DFT results

Compound & Space group & System & Theory & Remark & Result & experiment \\
\hline
SrCaSbI(110) surface & P4/mmm, No. 123 & 6.6 Å thick film & r2SCAN+D3(BJ) & - & surface energy per unit area 0.35 J/m2 & - \\
lanthanum iron silicide (LaFeSi) & P4/nmm, No. 129 & (100) facet, 12.1 Å thick film & PW91 & doubtful & work function 2.81 eV & LaFeSi (P4/nmm): work function 3.2 eV (powder) \\
hafnium titanium oxide (HfTiO4) & I-4m2, No. 119 & (100) facet, 3.9 Å thick film & PBEsol & - & calculated minimum vertical band gap 4.049 eV & - \\
Ga4Al2SbP2N3 & Pm, No. 6 & - & r2SCAN & doubtful: it includes the strain energy of another functional's geometry & mixing enthalpy with respect to Pm Ga4Al2P3N3 and Pm Ga4Al2Sb3N3 95.27 meV/atom & - \\